Calculations on LuBi2ScO8 in C2/c, no. 15 with r2SCAN yield a volume per atom of 12.8 Å^3/atom.
Calculations on RbLaO2 in P63/mmc, no. 194 with r²SCAN+rVV10 yield a mass per unit volume of 5.46 g/cm³, a formation energy ΔE_cp relative to the most competing phases of -104 meV/atom and a cohesive energy of the solid of 5.55 eV atom⁻¹.
With r2SCAN, we obtain for Sc2CF2 in P-3m1 a magnetic moment of 0.00 Bohr magnetons per atom.
With r2SCAN, we obtain for zinc tin phosphide in Pmc21, no. 26 a volume per atom of 22.6 Å^3/atom.
With HSE06, we obtain for Sr27O26 in Fm-3m a volume per atom of 17.6 Å^3/atom.
With r²SCAN+rVV10, we obtain for NaCuIn2S4 in I-42m a magnetic moment of 0.00 Bohr magnetons per atom.
With PBEsol, we obtain for Ba4Al6O13 in I-43m a modulus of rigidity of 26 GPa and a Young's modulus of 72 GPa.
Experimentally, RuSi (P213) has a band gap of 0.31 eV (activated resistivity). With an optimally tuned hybrid with spin-orbit coupling, we obtain for FeSi-type ruthenium monosilicide a computed E_g of 0.28 eV.
Calculations on Li4Fe4V4O15(OH) in P1, no. 1 with r²SCAN+U yield a computed E_g of 1.41 eV.
With HSE06+D3, we obtain for BiAuO3 in Pnma, no. 62 a computed minimum direct band gap of 2.04 eV, a computed band gap with SOC of 2.08 eV, a mass per unit volume of 10.59 g/cm³ and a formation energy ΔE_cp relative to the most competing phases of 71 meV/atom.
With r2SCAN, we obtain for NaTcO2 in R-3m, no. 166 a modulus of rigidity of 67 GPa and a Young's modulus of 173 GPa.
Calculations on a neutral tin vacancy defect in Hf3Au4Sn4 in I-42m, no. 121 with r2SCAN yield a total magnetic moment change ΔM upon vacancy formation of 0.00 Bohr magnetons.
Calculations on Ag2CdSiSe2S2 in C2 with r2SCAN yield an enthalpy of formation of -0.50 eV atom⁻¹.
With r2SCAN, we obtain for Cu3Sc2GaO6 in P63/mcm, no. 193 an enthalpy of formation of -2.20 eV atom⁻¹.
With r2SCAN, we obtain for the KLaSiO4(010) surface in Pnma, no. 62 a surface energy of 0.66 J m-2.
With HSE06, we obtain for Sr3Ni2O6 in R-3c a computed E_g of 2.91 eV.